DFT results

According to PBE-D4, 2-CH₃-substituted Mg-based ZIF with F at ring positions 4 and 5 has a stiffness under even strain of 3.72 GPa, a static permittivity of 2.04 and a largest sphere that fits of 10.8 Å.
According to BEEF-vdW, Li₂PtSi₃ [P6₃/mmc] has a net moment of 0.00 μB per atom.
According to r²SCAN, Ti5Mn10Al27Pb5 [P4mm] has an energy of formation of -0.31 eV per atom.
At the r²SCAN+rVV10 level, Ba₃NiRh [R3m] shows a volume of 38.8 Å³ per atom.
At the a hybrid's calculation of manganese's light (HSE06 ΔSCF on r²SCAN+U's structure, scaled to measurement) level, scheelite-type SrZnF₄ shows an energy of Mn²⁺'s emission of 2.22 eV.
At the an estimate of Eu²⁺'s light (r²SCAN+U ΔSCF and a learned potential's force constants, scaled to measurement) level, SrSiF₆ [R-3m] shows an estimated energy of Eu²⁺'s 5d-4f emission of 3.75 eV.
At the r²SCAN+rVV10 level, Mg4AsCl5 [Cmmm] shows a density of 2.73 g/cm³, an energy above competing phases of 80 meV/atom and a cohesive energy of 3.48 eV/atom.
According to r²SCAN, BaCu₄Se₃ [P4/mmm] has a net moment of 0.00 μB per atom.
According to r²SCAN, Ir2TiSn [Fm-3m] has an energy of formation of -0.45 eV per atom.
At the r²SCAN+rVV10 level, a (100)-oriented surface of Ag₂ZnSiO₄ [I-4] shows a semilocal ionisation energy of 6.75 eV and a semilocal electron affinity of 5.91 eV.
At the r²SCAN+rVV10 level, a (112)-oriented surface of ThGeSi [I-4m2] shows a surface energy of 1.00 J/m².
At the r²SCAN+rVV10 level, SrLa₃AlTe₃ [Pm-3m] shows an energy of formation of -1.50 eV per atom.
According to HSE, As₄XeKrO₆ [P1] has a computed least direct gap of 5.70 eV.
According to r²SCAN, GeO2, doped with 10^15 cm⁻³ Al, grown at 1050 °C with anion share 1 and 10^0 bar of hydrogen (remark: hydrogen from H2 or its compound with the anion, whichever gives it the lower chemical potential) has a Fermi level at 300 K of 0.275 eV, a log10 of the compensating charge per cm³ of 12.82, a log10 of the solubility per cm³ of 20.54 and a supersaturation of -2.42 eV.
According to PBE+U, Ag(100)|MgO|NiO at −0.8% strain has a work function of 3.70 eV, an ordering energy of 64.8 meV, a film's stress of -1.25 N/m and a work of separation of 0.327 J/m².
At the r²SCAN level, SrY₂O₄ [Fd-3m] shows an electronic permittivity by r2SCAN of 3.49.